Computed values

LDA gives Ag (elemental silver) (space group C2/m) (-1.2% isotropic strain within the (001) plane) a calculated band gap of 0.00 eV. Measurements on unstrained Ag (Fm-3m) find a band gap of 0 eV (a metal, no gap).
PBEsol gives μ-Nb7Co6 (under uniaxial strain of +0.5% in the [0001] direction) a volume of 13.8 Å³/atom.
PBE gives TiVO4 (space group Pmc21) (-1% biaxial strain in the (001) plane) a lattice constant a of 3.771 Å, a lattice constant b of 8.708 Å, a lattice constant c of 5.958 Å, a density of 2.764 g/cm³, a mean distance to the nearest neighbour of 1.816 Å and a shortest distance from O to its first shell of neighbours of 1.733 Å.
PBE+D3(BJ) gives CuSbTe2 (copper antimony ditelluride) (space group P-4m2) a volume of 27.3 Å³/atom.
PET-OMat-S (machine-learned potential) predicts that PbSi3Ge4 (space group P3m1) has an elastic constant C44 of 28.32 GPa.
PET-OMat-S (machine-learned potential) predicts that Al2AsP (space group P3m1) has a bulk modulus of 75 GPa.
LDA gives FePt (iron platinum) (space group P-6m2) a net magnetic moment of 1.55 μB/atom. As measured, FePt (P4/mmm) has a saturation moment per atom of 1.7 μB (magnetization).
PBEsol gives CaMg2Bi2 (space group P-3m1) (-4.5% uniaxial strain along [11-20]) a lowest optical phonon at the zone centre (negative if imaginary) of 56.07 cm⁻¹.
GFN1-xTB (tight binding) predicts that Al3PAs2 (space group I-4m2) has an elastic constant C44 of 41.22 GPa.
PBE predicts that a freestanding sheet of W2SeTe3 (remark: doubtful) has an electron affinity of 3.74 eV.
PBE gives Ag3Zn3Ge2 (space group Pmm2) (+0.8% biaxial strain in the (001) plane) a calculated band gap of 0.00 eV.
TASK predicts that Cd6S5Se (space group P3m1) has a calculated smallest direct gap of 2.320 eV.
LDA gives Hg2SSe (space group P-4m2) (remark: without LO-TO splitting) a highest zone-center phonon frequency of 238 cm-1.
PBEsol predicts that a sheet of WTe2 (+3% uniaxial strain in its plane, at right angles to a shortest lattice vector, other dimensions held) has a work function of 4.44 eV.
r²SCAN predicts that CaF2 (space group Fm-3m) has a volume of 13.4 Å³/atom. In experiments on it, the volume is 13.59 Å³/atom (diffraction).
PET-OMat-S (machine-learned potential) gives matlockite-type BaFCl a volume of 24.3 Å³/atom. When it is measured, the volume is 23.56 Å³/atom (diffraction).
r²SCAN gives CdVAsO6 (space group P-1) (remark: doubtful) a hole mass (harmonic mean over directions) of 1.343 m_e.
PBE+D3(BJ) gives InGa3Se4 (space group P3m1) an elastic constant C33 of 38.30 GPa, an elastic constant C44 of 9.10 GPa, a Poisson's ratio (Hill average) of 0.256 and a hole mass (harmonic mean over directions) of 0.181 m_e.
PBEsol gives a freestanding sheet of NbOBrI (biaxial in-plane strain ε = +0.75%) an ionization energy of 5.51 eV.
MACE-MPA-0 (machine-learned potential) gives Li2SnN2 (space group P-3m1) (under +3.38% shear between [0001] and [1-100]) a lowest optical phonon at the zone centre (negative if imaginary) of 206.7 cm⁻¹.
rev-vdW-DF2 predicts that WO2Br2 (tungsten dibromide dioxide) (space group Pmma) (under uniaxial strain of -1% in the [100] direction) has a hole mass (harmonic mean over directions) of 1.133 m_e, an energy relative to the unstrained cell of 1.626 meV/atom and a uniaxial stress, positive in tension of -1.958 GPa.
PET-MAD-S 1.6 (machine-learned potential) predicts that Mg7PbSe6Te2 (space group Amm2) (under uniaxial strain of +1.2% in the [001] direction) has a volume of 29.6 Å³/atom.
PBE gives LaYAl2O6 (space group P4/mmm) (pressure: 5 GPa) a volume of 10.5 Å³/atom.
PBEsol predicts that ThSi (thorium monosilicide) (space group P63/mmc) (under uniaxial strain of -1.5% in the [0001] direction) has a density of states within about 0.2 eV of the Fermi level of 0.439 states/eV per atom, a mean Fermi velocity of 2.847 10⁵ m/s, an energy relative to the unstrained cell of 4.221 meV/atom and a uniaxial stress, positive in tension of -2.748 GPa.